## Nb2VCr (P4/mmm), on the lattice of Nb2VMo
hybrid DFT (HSE06) results
calculated energy gap: 0.00 eV

## Ti₄Te₃SeH₄I₄ (No. 160), in the Hf₄Te₃SeH₄I₄ lattice
hybrid DFT (HSE06) results
calculated energy gap: 1.43 eV

## PbZn₃Se₂Te₂ (No. 25), in the CdZn₃Se₂Te₂ lattice
DFT (PBEsol) results
calculated energy gap: 0.65 eV

## RbUO₃Cl (No. 11), uniaxial [100] strain of +3%, laterally clamped
r2SCAN+SOC results
calculated energy gap: 1.65 eV

## YGa (Cmcm), +2% uniaxial strain along [100], other dimensions held
DFT-LDA results
calculated energy gap: 0.00 eV

## Np2Rh2Sn (P4/mbm), +2% uniaxial strain along [001]
DFT (PBEsol) results
calculated energy gap: 0.00 eV

## CoNiAgSb₄ (No. 12)
TM results
calculated energy gap: 0.00 eV

## ZrCr3Al2C2 (P3m1)
DFT (r2SCAN) results
calculated energy gap: 0.00 eV

## AuCl3 (P21/c)
GW (G0W0 from r2SCAN) results
calculated energy gap: 3.16 eV

## CuSiPS (No. 160)
PBE0 results
calculated energy gap: 1.68 eV

## Pb2Sn2HgS5 (Cm), Cm order with 62% unlike pairs
DFT (PBEsol) results
calculated energy gap: 0.36 eV

## Cu₂InSn (No. 59), initial symmetry P21/m
hybrid DFT (HSE06) results
calculated energy gap: 0.00 eV

## HfZr₄CN₄ (No. 160)
DFT (r2SCAN) results
calculated energy gap: 0.00 eV

## CrCo₄Ga₃ (No. 123), pressurized to 8 GPa
HISS results
calculated energy gap: 0.00 eV

## K2LaNb5O15 (P4/mbm), -2.4% biaxial strain in the (001) plane
hybrid DFT (HSE06) results
calculated energy gap: 3.29 eV

## Cd₂ZnO₂Cl₂ (No. 12)
hybrid DFT (HSE06) results
calculated energy gap: 3.03 eV

## Sn₂Si₅C (No. 82), (001) biaxial strain, ε = +1.2%
hybrid DFT (HSE06) results
calculated energy gap: 0.72 eV

## C₂₆H₃₄N₄ (No. 2), pressurized to 2 GPa
GAM results
calculated energy gap: 1.63 eV

## Nb₁₁Mo (No. 71)
DFT-LDA results
calculated energy gap: 0.00 eV

## LaCoGe (No. 129), ferromagnetic (110) sheets with alternating magnetization
DFT (PBEsol) results
calculated energy gap: 0.00 eV

## HgN₄H₈Cl₂ (No. 12)
rev-vdW-DF2 results
calculated energy gap: 2.87 eV

## YNaO₂ (No. 194)
PBE0 results
calculated energy gap: 4.03 eV

## ZrTi₇S₈ (No. 187)
DFT (PBEsol) results
calculated energy gap: 0.00 eV

## Sc₂GeO₄ (No. 227), pressurized to 12 GPa
DD-PBE0 results
calculated energy gap: 2.85 eV

## TaFe₆Al (No. 123)
PBEsol+DMFT results
calculated energy gap: 0.00 eV

## SnMgO₂ (No. 11)
r2SCAN+D3(BJ) results
calculated energy gap: 2.13 eV

## Mn₂IrO₄ (No. 74), Imma-ordered, unlike-pair fraction 46%
DFT (PBEsol) results
remark: not the ground state
calculated energy gap: 0.45 eV

## CdGa₄Bi₄Se (No. 160), pressurized to 6 GPa
hybrid DFT (HSE06) results
calculated energy gap: 0.00 eV

## Ca₂LaBiO₆ (No. 148)
TM results
calculated energy gap: 2.47 eV

## V₇Co (No. 200), in the Ta₇Co lattice
DFT (PBEsol) results
calculated energy gap: 0.00 eV

## MgZnO2 (Pmmn)
HSE06@PBE results
calculated energy gap: 4.25 eV
observed: MgZnO2 (alloy, P63mc): band gap = 4.5 eV (film)

## NaAu₃ZrTe₄ (No. 215)
Hartree-Fock results
calculated energy gap: 6.90 eV